Computed values

[BEEF-vdW] TiBa2O3H (Immm): volume = 15.7 Å³ per atom
[HSE06] Ag2TaHf5 (P-4m2), -2.4% uniaxial strain along [001]: volume = 20.0 Å³ per atom
[PET-MAD-S 1.6 (machine-learned potential)] SnZnTi6 (P4/mmm): volume = 17.1 Å³ per atom
[PET-OMAD-S (machine-learned potential)] Au3AgIn3Sb2 (C2221): volume = 23.4 Å³ per atom
[PET-OMat-S (machine-learned potential)] W2TiTa (P4/mmm): volume = 16.6 Å³ per atom
[PBEsol] Ga2CaTe4 (P-42m): volume = 35.8 Å³ per atom
[PBEsol] Cd6S2Se3Te (Cm): volume = 28.0 Å³ per atom
[CHGNet 0.3.0 (machine-learned potential)] chalcopyrite silver gallium telluride, +0.5% uniaxial strain along [110] (remark: doubtful: it relaxed to a cell whose proportions differ from the given one's by over 8%): volume = 31.0 Å³ per atom; vs measured: unstrained AgGaTe2 (I-42d): volume 29.51 Å³/atom (diffraction)